At the HSE06+D3 level, CSe2 (P42/mnm) shows a calculated smallest direct gap of 3.279 eV.

At the HSE06@PBE level, ordered Sn₀.₅Ge₀.₅Bi₂Te₄ (Cm) (remark: doubtful: the k-points may have missed a band edge, or a crossing of bands) shows a calculated smallest direct gap of 0.283 eV.

At the r2SCAN+D3(BJ) level, C₂₈H₁₅N₅ (P1̄) (1.5 GPa) shows a density of states within about 0.4 eV of the Fermi level of 0.094 states/eV per atom.

According to r2SCAN, Na3SbO4 (P-43n) has a hole mass (harmonic mean over directions) of 3.170 m_e.

According to CHGNet 0.3.0 (machine-learned potential), Sr₃Ca₃HfO₈ (C2/m) (-1% strain applied along the [001] axis) has a volume of 16 Å³/atom.

According to rev-vdW-DF2, ordered W₀.₅Mo₀.₅Se₀.₂₅Te₁.₇₅ (Cm) (remark: doubtful: two programs disagree under rev-vdW-DF2) has a hole mass (harmonic mean over directions) of 1.930 m_e.

According to r2SCAN, alpha-Ga₂O₃ (R3̄c) (applied [0001]–[112̄0] shear of +1.5%) has a calculated band gap of 3.5 eV. In the lab, unstrained Ga2O3 (α, corundum, R-3c) shows a band gap of 5.1 eV.

According to HISS, Co₂Fe₂Ni₃ (Cm) has a density of states within about 0.2 eV of the Fermi level of 0.189 states/eV per atom, a spin polarisation near the Fermi level of -0.64 % and a largest spin moment on one atom of 3.271 μB.

At the r2SCAN level, Co₃Ni (R3̄m) (remark: doubtful: it includes the strain energy of another functional's geometry) shows a formation energy of 0.0 eV/atom.

According to HSE12+SOC, Ni₂PdCuIn₈ (P422) has a density of states within about 0.4 eV of the Fermi level of 0.310 states/eV per atom.

According to r2SCAN, Zn₃STe₂ (P3m1) (under uniaxial strain of +1% in the [11̄00] direction, other dimensions fixed) has a mean electron effective mass of 0.17 m_e.

According to PBEsol, NbVReMoB₄ (Amm2) ((100) biaxial strain, ε = +1%) has a density of states within about 0.4 eV of the Fermi level of 0.448 states/eV per atom, an energy relative to the unstrained cell of 3.776 meV/atom and a mean in-plane stress, positive in tension of 5.925 GPa.

According to PBEsol, Sc₅PdGe₄ (P4/mmm) has a volume of 18 Å³/atom.

According to B3PW91, MgSnP₂O₈ (C2/m) ((010) biaxial strain, ε = +1%) has a calculated smallest direct gap of 5.198 eV.

According to PBEsol, cubic CsPbBr₃ (-3% strain applied along the [001] axis) has a density of 4.882 g/cm³, a mean distance to the nearest neighbour of 3.134 Å, a shortest distance from Cs to its first shell of neighbours of 4.094 Å, a longest distance from Cs to its first shell of neighbours of 4.163 Å and a mean transverse strain of 0.358 %. In the lab, unstrained CsPbBr3 (orthorhombic, Pnma) shows a density of 4.86 g/cm³.

According to rVV10, CAl₄I₆O (R3m) has a calculated smallest direct gap of 1.706 eV.

At the HSE06 level, BaHgP (P6₃/mmc) shows a density of states within about 0.2 eV of the Fermi level of 0.714 states/eV per atom.

According to LDA, C₈H₁₈N₂Te₄ (C2/m) (2 GPa) has a mean electron effective mass of 1.02 m_e.

At the r2SCAN level, güggenite (MgCu₂O₃) (+1% strain applied along the [100] axis) shows a lattice constant a of 4.067 Å, a lattice constant b of 9.299 Å, a lattice constant c of 3.152 Å, a density of 5.554 g/cm³, a mean distance to the nearest neighbour of 1.934 Å and a shortest distance from Cu to its first shell of neighbours of 1.900 Å. In experiments on MgCu2O3 (Pmmn), a = 4, b = 9.35, c = 3.19 Å (diffraction, on the paper's own axes).

According to PET-OMAD-S (machine-learned potential), RhCu₄Al₅ (C2/m) ((010) biaxial strain, ε = +3%) has an energy relative to the unstrained cell of 16.78 meV/atom and a mean in-plane stress, positive in tension of 5.953 GPa.

According to r2SCAN, L12 PuAl₃ (remark: not the ground state; doubtful) has a formation energy of -0.3 eV/atom. Experiment gives PuAl3 (9-layer polytype, R-3m) a formation enthalpy of -180.7 kJ/mol (solution calorimetry).

At the PBEsol level, Co₇Ni₂Cu (P3m1) (-3.6% strain applied along the [0001] axis) shows a density of states within about 0.2 eV of the Fermi level of 0.853 states/eV per atom, a spin polarisation near the Fermi level of -61.28 %, a largest spin moment on one atom of 1.589 μB, an energy relative to the unstrained cell of 16.60 meV/atom and a uniaxial stress, positive in tension of -14.25 GPa.

According to r2SCAN, Rh₃AgCu₄ (Cm) has a density of states within about 0.2 eV of the Fermi level of 1.088 states/eV per atom.

At the r2SCAN level, TiMn2Ga (Fm-3m) (remark: doubtful) shows a net magnetic moment of 1.2 μB/atom.

According to r2SCAN, Ag₂ZnGa₂S₅ (Cm) ((001) biaxial strain, ε = -1.5%) has a longest distance from Ag to its first shell of neighbours of 2.553 Å and a strain normal to the (001) plane of 1.746 %.

According to PET-OMat-S (machine-learned potential), LaIrC₂ (P4₁) has an elastic constant C44 of 36.14 GPa, a Poisson's ratio (Hill average) of 0.358, a longitudinal speed of sound in a polycrystal of 4.768 km/s, a transverse speed of sound in a polycrystal of 2.244 km/s and an elastic Debye temperature of 302.2 K.

At the PBEsol level, Mn2RuGa (P4/mmm) shows a net magnetic moment of 0.0 μB/atom. Experimentally, Mn2RuGa (C1b, F-43m) has a saturation moment per atom of 0.1 μB (cubic film).

At the PBEsol level, CaMgV₂O₇ (C2) shows a calculated band gap of 3.1 eV.

At the HSE06+D3 level, C20H8N2S4 (P21/c) (at 0.5 GPa) shows a calculated band gap of 2.6 eV.

According to r2SCAN, Sr4Ti3O10 (I4/mmm) (at 6 GPa) has a lattice constant a of 3.867 Å, a lattice constant c of 27.88 Å, a density of 5.211 g/cm³, a mean distance to the nearest neighbour of 2.087 Å, a shortest distance from Sr to its first shell of neighbours of 2.434 Å and a longest distance from Sr to its first shell of neighbours of 2.752 Å. Measurements on Sr4Ti3O10 (Ruddlesden-Popper, I4/mmm) at ambient pressure find a = 3.9, c = 28.1 Å.

At the HSE06 level, Nb₂Mo₅ (C2/m) ((001) biaxial strain, ε = -3%) shows a calculated band gap of 0.0 eV.

At the LDA level, Cu₂InGa₄ (C2/m) ((100) biaxial strain, ε = +3%) shows a density of states within about 0.2 eV of the Fermi level of 0.347 states/eV per atom.